Simulation summary

Crystal & Symmetry & System & Theory & Remark & Result & measured \\
\hline
cesium aluminate & Fd3̄m, no. 227 & - & r²SCAN & - & density 4.75 g/cc; energy relative to the most stable decomposition products -162 meV/atom; E_coh 5.26 eV per atom & - \\
Mg3Hf4N8 & R-3m & - & r²SCAN & - & enthalpy of formation -1.36 eV per atom & - \\
BaGe₂O₁₂Sr₃Ti₂ & P4/mmm, no. 123 & - & r²SCAN & - & modulus of rigidity 125 GPa; elastic modulus (E) 307 GPa & - \\
Tl2CuVSe4 & P2/c & - & r2SCAN+rVV10 & - & magnetization M 0.00 Bohr magnetons per atom & - \\
MgNiAs & F-43m & - & r2SCAN+rVV10 & - & magnetization M 0.00 Bohr magnetons per atom & - \\
AlGaMo & Cmcm, no. 63 & - & HSE06 & - & density 7.10 g/cc; energy relative to the most stable decomposition products 19 meV/atom & - \\
HoAgTi2O6 & Pm & - & HSE06 & 4f levels left out & theoretical energy gap 2.92 eV & - \\
Cu₅Sn₄ & P1, no. 1 & - & r²SCAN & - & magnetization M 0.00 Bohr magnetons per atom & - \\
Ni3AuN & Cmcm & (010) surface, no spin & r²SCAN & - & γ_surf 1.35 J m-2 & - \\
strontium plumbate & R3̄, no. 148 & - & r²SCAN & - & mean atomic volume 15.9 Å3/atom & SrPbO3 (Pnma): volume 14.54 Å³/atom (diffraction) \\
Ni₃S₂Se₄ & Pnnm, no. 58 & - & r²SCAN & - & modulus of rigidity 52 GPa; elastic modulus (E) 129 GPa & - \\
Bi₃Sc₃Zr₂ & P6₃/mcm, no. 193 & (0001) facet & the study of adsorption in HSE06 (starting from r2SCAN+rVV10's structures) & - & E_ads of CH₃ (HSE06) -0.19 eV & - \\
As₆Ca₁₀O₂₅ & P6̄, no. 174 & - & r²SCAN & - & enthalpy of formation -2.52 eV per atom & - \\
UNbC2 & R-3m & - & r²SCAN & - & modulus of rigidity 140 GPa; elastic modulus (E) 346 GPa & - \\
Ba₇F₁₂I₂ & P3̄m1, no. 164 & - & DD-r2SCANH with spin-orbit coupling & - & theoretical energy gap 5.46 eV & - \\
Cu3Nb7O19 & P21 & - & r2SCAN+U & - & modulus of rigidity 49 GPa; elastic modulus (E) 134 GPa & - \\
C₂Ta₃ & P3̄m1, no. 164 & (101̄1) facet & r²SCAN & - & γ_surf 2.13 J m-2 & - \\
Cd16Be3PdS20 & I-4 & (130) surface & r²SCAN & - & γ_surf 0.46 J m-2 & - \\
CsGa(SeO4)2 & R-3 & - & HSE06 & - & theoretical E_g (direct) 5.52 eV & - \\
In₂La₃O₁₂Sr₂Ta & P1̄, no. 2 & (1̄12) facet & r²SCAN & - & γ_surf 0.95 J m-2 & - \\
CrFe₂ & P3̄m1, no. 164 & (213̄1) facet & r²SCAN & - & electron work function 3.94 eV & - \\
GaRbSe₃ & Cc, no. 9 & - & r2SCAN+rVV10 & - & enthalpy of formation -0.89 eV per atom & - \\
As₄Ga₂SiZn & I4̄2m, no. 121 & - & r2SCAN+rVV10 & - & mean atomic volume 21.9 Å3/atom & - \\
In₇P₈Tl & P4̄2m, no. 111 & - & r2SCAN+rVV10 & - & magnetization M 0.00 Bohr magnetons per atom & - \\